First-principles data

Task: estimate the r2SCAN meta-GGA result for ZrWC$_2$ (R$\bar{3}$m, #166).
Answer: ΔH$_f$ -0.47 eV/atom

Q: What does BEEF-vdW give for CdClF (P2$_1$3, #198)?
A: The average volume per atom is 19.1 Å³/atom.

Q: What does r2SCAN meta-GGA give for NaCaP$_3$O$_9$ (P$\bar{1}$, #2)?
A: The calculated energy band gap is 6.36 eV.

Task: estimate the r2SCAN meta-GGA result for K$_2$MnBH$_6$ (P$\bar{3}$m1, #164).
Answer: ρ$_{calc}$ 2.31 g/cm3, energy relative to the most stable decomposition products 221 meV atom⁻¹ and cohesive energy (E$_{coh}$) 2.64 eV/atom

Q: What does PBEsol+U+V (U and V by linear response) give for MgCo$_4$F$_{10}$ (C2, #5) (element: Co)?
A: The largest magnetic moment on any atom calculated with PBEsol+U+V is 2.64 μB.

Q: What does DFT (PBE) give for Ni3Ta2S8 (Fmmm)?
A: The average volume per atom is 22.2 Å³/atom.
Experiment gives Ni3Ta2S8 (Pbam) a volume of 18.10 Å³/atom (diffraction).

Task: estimate the DFT (PBE) result for LaCo$_3$NiB$_4$ (P2, #3).
Answer: ρ$_{calc}$ 7.14 g/cm3, energy relative to the most stable decomposition products 26 meV atom⁻¹, cohesive energy (E$_{coh}$) 5.88 eV/atom and density of states at the Fermi energy 0.65 per eV per atom

Q: What does HSE06 hybrid DFT give for BeGeAs$_2$ (I$\bar{4}$2d, #122)?
A: The calculated E$_g$^dir is 1.71 eV.

Q: What does HSE06 hybrid DFT give for LiBaSb (P6$_3$/mmc, #194)?
A: The net magnetization is 0.00 μB per atom.

Task: estimate the DFT (PBE) result for CoHf(BO$_3$)$_2$ (R$\bar{3}$, #148).
Answer: net magnetization 0.00 μB per atom

Task: estimate the r2SCAN meta-GGA result for U$_2$Hf$_3$Ga$_3$ (P6$_3$/mcm, #193).
Answer: ρ$_{calc}$ 12.26 g/cm3, energy relative to the most stable decomposition products 168 meV atom⁻¹, cohesive energy (E$_{coh}$) 5.10 eV/atom and density of states at the Fermi energy 1.07 per eV per atom

Task: estimate the spin-polarised G0W0 from HSE06 result for ilmenite-type MnGeO3 (R-3) (start: HSE06).
Answer: separation between the conduction band edge and the lowest unoccupied d level in G₀W₀ starting from HSE06 2.50 eV

Q: What does r2SCAN meta-GGA give for 2H-LiTaS2 (P63/mmc)?
A: The ρ$_{calc}$ is 6.67 g/cm3, the energy relative to the most stable decomposition products is -49 meV atom⁻¹ and the cohesive energy (E$_{coh}$) is 5.31 eV/atom.

Task: estimate the DFT (PBE) result for half-Heusler LiZnAs (F$\bar{4}$3m, #216).
Answer: average volume per atom 17.7 Å³/atom

Task: estimate the r2SCAN+U result for BeVF4 (Cmcm).
Answer: ρ$_{calc}$ 3.29 g/cm3 and energy relative to the most stable decomposition products 33 meV atom⁻¹

Task: estimate the r2SCAN+U result for SrFeO$_4$ (I4$_1$/a, #88).
Answer: net magnetization 0.00 μB per atom

Q: What does r2SCAN meta-GGA give for SnReF6 (R-3)?
A: The ρ$_{calc}$ is 5.32 g/cm3 and the cohesive energy (E$_{coh}$) is 4.33 eV/atom.

Task: estimate the r2SCAN meta-GGA result for EuSn (Cmcm, #63).
Answer: ρ$_{calc}$ 6.97 g/cm3, cohesive energy (E$_{coh}$) 3.53 eV/atom and density of states at the Fermi energy 0.68 per eV per atom

Q: What does r2SCAN+rVV10 give for Mn$_5$Bi$_2$Se$_2$ (P$\bar{3}$m1, #164)?
A: The average volume per atom is 24.2 Å³/atom.

Task: estimate the r2SCAN meta-GGA result for Sc$_4$IrB$_2$As (I4/mcm, #140).
Answer: net magnetization 0.05 μB per atom

Task: estimate the r2SCAN meta-GGA result for Li3TcO5 (P-1).
Answer: average volume per atom 9.4 Å³/atom

Q: What does r2SCAN+rVV10 give for CsCuCl3 (P-1)?
A: The energy relative to the most stable decomposition products is 98 meV atom⁻¹.

Q: What does r2SCAN meta-GGA give for BaBe$_2$P$_2$ (I4/mmm, #139)?
A: The average volume per atom is 18.1 Å³/atom.

Task: estimate the DFT (PBE) result for LiGd$_2$AsO$_6$ (P2$_1$/c, #14).
Answer: maximum local magnetic moment 6.81 μB, magnetic polarization J 0.00 T and FM stabilisation energy against the most favourable competing order -3 meV per magnetic atom